Simulation summary

## ScSbSe₃, 2D sheet
WC results
computed band gap: 1.09 eV

## NbZrO₄ [P4/mmm, No. 123]
DFT-LDA results
volume: 10.3 Å³/atom

## GeSi₂N₄ [P2₁/m, No. 11], (001) in-plane biaxial strain of -2.4%
GGA-PBEsol results
mean in-plane stress, positive in tension: -10.49 GPa

## TiZrPbSrO₆ [Pmm2, No. 25]
GGA-PBEsol results
remark: without LO-TO splitting
highest zone-center phonon: 786 cm-1

## Sr2ZrTiO6 [P4mm]
DFT-LDA results
density: 5.350 g/cm³
mean distance to the nearest neighbour: 2.084 Å
lattice constant a: 3.967 Å
lattice constant c: 8.095 Å

## NaMgAs [P4/nmm], -2.25% biaxial strain in the (001) plane
GGA-PBEsol results
lattice constant a: 4.283 Å
lattice constant c: 7.222 Å
density: 3.064 g/cm³
mean distance to the nearest neighbour: 2.774 Å
shortest distance from Na to its first shell of neighbours: 2.985 Å
longest distance from Na to its first shell of neighbours: 3.594 Å
lab value: unstrained NaMgAs (P4/nmm): a = 4.422, c = 7.138 Å (diffraction)

## AgGeF6 [P-1]
SevenNet-l3i5 (machine-learned potential) results
formation energy: -1.97 eV/atom

## LuAlO3 [P63/mmc]
GGA-PBEsol results
lowest optical phonon at the zone centre (negative if imaginary): 79.22 cm⁻¹
mean electronic relative permittivity: 3.901
long-wavelength refractive index (mean over directions): 1.975
birefringence (extraordinary less ordinary index): -0.057
lab value: LuAlO3 (Pnma): refractive index = 1.94 (single crystal, at 365 nm, Ce-activated)

## FeRuTe₄ [P2/m, No. 10], uniaxial strain ε = +1% along [010]
DFT-LDA results
longest distance from Fe to its first shell of neighbours: 2.542 Å
mean transverse strain: -0.253 %

## OsBe₂ [P6₃/mmc, No. 194], with the lattice vectors of Be₂Fe
PW91 results
density of states within about 0.4 eV of the Fermi level: 0.423 states/eV per atom

## GaAs [F4̄3m, No. 216], with the lattice vectors of GaP
HSE results
computed smallest direct gap: 1.855 eV
lab value: unstrained GaAs (F-43m): band gap = 1.4 eV (300 K)

## ordered Sn₀.₅Si₀.₅O₂ [Pmma, No. 51]
r²SCAN results
formation energy: -2.14 eV/atom

## ordered GaP₀.₆As₀.₄ [R3m, No. 160]
PET-OMat-S (machine-learned potential) results
elastic Debye temperature: 370.7 K

## V₄CN₃ [Pm3̄m, No. 221], pressure: 7.5 GPa
GFN1-xTB (tight binding) results
longitudinal speed of sound in a polycrystal: 7.026 km/s
transverse speed of sound in a polycrystal: 3.677 km/s
elastic Debye temperature: 609.4 K

## SrCaSn2O6 [P4/mmm]
r²SCAN results
density: 5.784 g/cm³
mean distance to the nearest neighbour: 2.185 Å
lattice constant a: 4.045 Å
lattice constant c: 8.089 Å
mean distance from the Ca site to its 12 nearest neighbours: 2.844 Å

## NiWZr [Imma, No. 74], opposite spins on successive (110) layers
GGA-PBE results
magnetic moment: 0.00 μB/atom

## SnSi3 [R3m], +3% uniaxial strain along [0001], other dimensions held
SCAN results
energy relative to the unstrained cell: 10.71 meV/atom
uniaxial stress, positive in tension: 4.827 GPa

## ordered W₀.₇₅Mo₀.₂₅S₂ [P6̄m2, No. 187], (0001) in-plane biaxial strain of +4.5%
PBE+D3(BJ) results
lattice constant a: 3.293 Å
lattice constant c: 23.89 Å
density: 6.690 g/cm³
mean distance to the nearest neighbour: 2.438 Å
shortest distance from Mo to its first shell of neighbours: 2.435 Å
longest distance from Mo to its first shell of neighbours: 2.435 Å

## ordered ZnGa₁.₅Al₀.₅O₄ [R3̄m, No. 166], (0001) in-plane biaxial strain of -0.75%
MACE-MPA-0 (machine-learned potential) results
energy relative to the unstrained cell: 1.309 meV/atom
mean in-plane stress, positive in tension: -2.687 GPa

## BiLi₃As₂Cl₂ [Fmm2, No. 42], pressure: 3 GPa
GGA-PBEsol results
lattice constant a: 8.778 Å
lattice constant b: 10.62 Å
lattice constant c: 6.550 Å
density: 4.902 g/cm³
mean distance to the nearest neighbour: 2.610 Å
mean distance from the Bi site to its 7 nearest neighbours: 2.833 Å

## Nb₂O₅ [Pmmn, No. 59], (010) in-plane biaxial strain of +1.5%
DFT-LDA results
volume: 13.8 Å³/atom
lab value: unstrained Nb2O5 (C2/c): volume = 11.91 Å³/atom (diffraction)

## Ti₄BNS₂ [P3̄m1, No. 164]
PET-OMat-S (machine-learned potential) results
volume: 12.7 Å³/atom

## IrCoNiAl3 [P3m1]
PET-OMat-S (machine-learned potential) results
shear modulus (Hill average): 52.90 GPa
Young's modulus (Hill average): 144.4 GPa
elastic constant C11: 299.6 GPa
elastic constant C12: 131.3 GPa
elastic constant C13: 99.68 GPa
elastic constant C33: 345.3 GPa

## Al₂SbPO₈ [P222, No. 16]
PBE+D3(BJ) results
computed band gap: 2.81 eV